GGA-PBE run on rock-salt ScN (Fm-3m), (001) surface, 4.5 Å film finished: ionisation energy = 3.35 eV
PBE+D3(BJ) run on SnGeS₂Se₂ (P2/m, monoclinic), two-dimensional crystal, 2 layers thick finished: ionisation energy = 5.73 eV
DFT-LDA run on BaCdAsF (P4/nmm), (100) surface, 8.8 Å film finished: ionisation energy = 3.71 eV
r2SCAN+D4 run on BiSb₃Se₃Te₃, two-dimensional crystal (remark: doubtful) finished: ionisation energy = 5.05 eV
PBE+D3(BJ) run on MoSeS (P3̄m1, trigonal), two-dimensional crystal, 1 ML (remark: doubtful) finished: ionisation energy = 5.24 eV
r2SCAN+rVV10 run on FeSi, slab model of the (001) surface, roughly 9 Å in thickness, outermost Fe sites occupied by Ni finished: ionisation energy = 4.76 eV
GGA-PBEsol run on wurtzite CdTe (P63mc), (11-20) surface, 11.5 Å film finished: ionisation energy = 5.35 eV; vs measured: CdTe (F-43m): ionisation energy 5.8 eV
GGA-PBE run on tetragonal LaVO4 (I41/amd), (100) surface, 3.8 Å film finished: ionisation energy = 6.77 eV
GGA-PBEsol run on Mg₄SSe₃ (112̄0) (P6̄m2, hexagonal), 4.5 Å thick film finished: ionisation energy = 5.94 eV
GGA-PBE run on CuPt-ordered GaAlAs2 (R3m), (11-20) surface, 8.0 Å film finished: ionisation energy = 5.17 eV
PBE0@PBE run on Cs₂SnI₆ (1 1 1) (Fm3̄m, cubic), 7.0 Å thick film finished: ionisation energy = 6.86 eV; vs measured: Cs2SnI6 (Fm-3m): ionisation energy 5.94 eV (powder, 300 K, UPS)
r2SCAN+rVV10 run on ε-InSe, two-dimensional crystal, 2 layers thick finished: ionisation energy = 5.93 eV